{"formula": "As2Se3", "sg": "C2/m", "case": "at 3 GPa", "xc": "r²SCAN+D3(BJ)", "mean atomic volume [Å^3/atom]": 22.0, "measured": "As2Se3 (C2/m) at ambient pressure: volume = 23.13 Å³/atom (diffraction)"}
{"formula": "rhombohedral B₅PAs₃Sb", "sg": "R3m", "case": "(0001) in-plane biaxial strain of -1%", "xc": "DFT-PBEsol", "mean atomic volume [Å^3/atom]": 13.8}
{"formula": "monoclinic LaAg₅Se₄", "sg": "C2/m", "case": "(100) in-plane biaxial strain of -1.6%", "xc": "DFT-r2SCAN", "mean atomic volume [Å^3/atom]": 24.2}
{"formula": "orthorhombic mercury(II) oxide", "xc": "r²SCAN+rVV10", "mean atomic volume [Å^3/atom]": 16.1, "measured": "volume = 16.07 Å³/atom (diffraction)"}
{"formula": "orthorhombic PdAu₄", "sg": "Immm", "xc": "PET-OMAD-S (machine-learned potential)", "mean atomic volume [Å^3/atom]": 16.4}
{"formula": "monoclinic Sn₃Te₄", "sg": "C2/m", "xc": "MACE-MPA-0 (machine-learned potential)", "remark": "doubtful", "mean atomic volume [Å^3/atom]": 32.9}
{"formula": "tetragonal indium monosulfide", "sg": "I4/mmm", "case": "under 1.5 GPa pressure", "xc": "SCAN", "mean atomic volume [Å^3/atom]": 21.6, "measured": "InS (Pnnm) at ambient pressure: volume = 23.29 Å³/atom (diffraction)"}
{"formula": "CsCr5Te8", "sg": "C2/m", "case": "at 0.5 GPa", "xc": "DFT-r2SCAN", "mean atomic volume [Å^3/atom]": 27.8}
{"formula": "trigonal W₂MoTiTe₈", "sg": "P3m1", "xc": "rev-vdW-DF2", "mean atomic volume [Å^3/atom]": 25.8}
{"formula": "Li2BeSiTe4", "sg": "Ama2", "xc": "SevenNet-0 (machine-learned potential)", "mean atomic volume [Å^3/atom]": 27.6}
{"formula": "C10H4Br4N2", "sg": "Cc", "case": "at 6 GPa", "xc": "r²SCAN+D3(BJ)-ATM", "mean atomic volume [Å^3/atom]": 12.0, "measured": "C10H4Br4N2 (Cc) at ambient pressure: volume = 15.21 Å³/atom (110 K, diffraction)"}
{"formula": "tetragonal V₅Ru₂Fe", "sg": "I4/mmm", "case": "uniaxial strain ε = +2% along [001]", "xc": "DFT-PBEsol", "mean atomic volume [Å^3/atom]": 12.6}
{"formula": "trigonal ordered Cd₀.₅Zn₀.₅S", "sg": "P3m1", "xc": "DFT (LDA)", "mean atomic volume [Å^3/atom]": 21.5}
{"formula": "alpha-cristobalite silicon dioxide", "xc": "DFT-PBEsol", "mean atomic volume [Å^3/atom]": 14.9, "measured": "volume = 14.27 Å³/atom (296 K, diffraction)"}
{"formula": "orthorhombic ordered Mg₀.₄Zn₀.₆S", "sg": "Imm2", "xc": "SevenNet-0+D3(BJ) (machine-learned potential)", "mean atomic volume [Å^3/atom]": 20.6}
{"formula": "MnFe8Ni3", "sg": "Pmmm", "case": "at 10 GPa", "xc": "DFT-HSE06", "mean atomic volume [Å^3/atom]": 11.6}